r2SCAN+D4 run on AlB2-type NbB2 in P6/mmm finished: lattice constant a = 3.097 Å, lattice constant c = 3.305 Å [experiment: a = 3.086, c = 3.306 Å (AlB2 type, X-ray diffraction)]
optB88-vdW run on BaCuTeF in P4/nmm finished: lattice constant a = 4.447 Å, lattice constant c = 9.325 Å [experiment: a = 4.43, c = 9.371 Å (cell quoted from ICSD entry 245624)]
vdW-DF3-opt2 run on dolomite (calcium magnesium carbonate) finished: lattice constant a = 4.822 Å, lattice constant c = 15.861 Å [experiment: a = 4.807, c = 16.003 Å (dolomite, single crystal)]
HSE06 hybrid DFT run on B2 LaMg finished: lattice constant a = 3.981 Å [experiment: a = 3.96 Å (CsCl type, 298 K)]